Simulation summary

Q: What does r2SCAN+rVV10 give for hexagonal K$_2$Te [P$\bar{6}$2m, #189]?
A: The total magnetic moment per atom is 0.00 μ_B/atom.

Task: estimate the r2SCAN+rVV10 with independent particles and HSE06's gap, at long wavelengths result for tetragonal NbO$_5$P.
Answer: long-wavelength birefringence in the independent-particle approximation 0.104 and index of refraction n(λ → ∞) at the independent-particle level 1.95

Q: What does r2SCAN+rVV10 give for tetragonal Nb$_5$TaTe$_4$ [P4/mmm, #123]?
A: The mass density is 8.52 g cm⁻³, the energy relative to competing phases is 15 meV/atom, the E$_{coh}$ per atom is 5.63 eV atom⁻¹ and the density of states at the Fermi energy is 0.49 per eV per atom.

Q: What does vdW-DF-cx give for rhombohedral SnZrO$_3$ [R$\bar{3}$, #148]?
A: The mass density is 4.98 g cm⁻³.

Task: estimate the r2SCAN result for tetragonal Nb$_2$ScB$_2$ [P4/mbm, #127].
Answer: total magnetic moment per atom 0.00 μ_B/atom

Q: What does HSE06 give for scheelite-type ZnSrF$_4$?
A: The calculated minimum direct band gap is 7.50 eV, the mass density is 4.31 g cm⁻³ and the energy relative to competing phases is 4 meV/atom.

Q: What does Boltzmann equation in PET-MAD, on a structure that the potential relaxed and DFT didn't give for orthorhombic Ir$_2$Te$_3$ [Pbcn, #60] (temperature: 300)?
A: The mean LTC at 300 K (phonon Boltzmann equation, machine-learned force field) is 10.23 W m-1 K-1, the lattice thermal conductivity along the most conductive direction at 300 K from the Boltzmann transport equation with a machine-learned potential is 11.70 W m-1 K-1, the LTC in the most thermally resistive direction at 300 K from the phonon Boltzmann equation with MLIP force constants is 8.64 W m-1 K-1, the κ$_L$,max/κ$_L$,min at 300 K (MLIP, BTE) is 1.36, the mean phonon thermal conductivity κ$_{ph}$ at 300 K for isotopically pure material (Boltzmann transport, machine-learned force field) is 10.49 W m-1 K-1 and the average fractional linewidth Γ/ω at T = 300 K from the phonon BTE with an ML potential is 0.3 %.

Q: What does r2SCAN+rVV10 give for orthorhombic RaSe [Cmcm, #63]?
A: The mass density is 7.01 g cm⁻³, the energy relative to competing phases is 97 meV/atom and the E$_{coh}$ per atom is 4.34 eV atom⁻¹.
As measured, RaSe (Fm-3m) has a density of 6.43 g/cm³.

Q: What does r2SCAN give for monoclinic InZnGeN$_3$ [P2$_1$, #4]?
A: The mass density is 6.44 g cm⁻³, the energy relative to competing phases is 44 meV/atom and the E$_{coh}$ per atom is 3.90 eV atom⁻¹.

Task: estimate the rev-vdW-DF2 result for orthorhombic ZnCl$_2$ [Pna2$_1$, #33].
Answer: enthalpy of formation -1.28 eV atom⁻¹
In the lab, it shows a formation enthalpy of -1.434 eV per atom (at 298 K).

Q: What does r2SCAN give for Zr6TcAs2 [P-62m]?
A: The intrinsic resistivity at 300 K is 151.6 micro-ohm cm.

Q: What does r2SCAN+rVV10 give for trigonal PtTmOS$_2$Cl [P$\bar{3}$m1, #164] (temperature: 300)?
A: The c-axis κ$_{lat}$ at 300 K from first-principles Boltzmann transport (r²SCAN) is 0.53 W m-1 K-1.

Q: What does HSE06 give for tetragonal LuLiO$_2$ [I4$_1$/amd, #141]?
A: The static relative permittivity is 22.5.

Q: What does r2SCAN give for hexagonal Ag$_4$PdSr [P$\bar{6}$m2, #187]?
A: The ρ(300 K) for 8 nm × 8 nm wire from r2SCAN is 18.2 micro-ohm cm.

Task: estimate the PBE against the same structure result for tetragonal Pd$_6$Y$_2$B [P4/mmm, #123] (compare: structure).
Answer: GGA-PBE energy difference, this structure minus the lower one in the trial report 44 meV/atom

Task: estimate the r2SCAN+rVV10 result for rhombohedral TiGe$_2$O$_6$ [R3, #146] (no spin).
Answer: mass density 5.16 g cm⁻³ and E$_{coh}$ per atom 5.61 eV atom⁻¹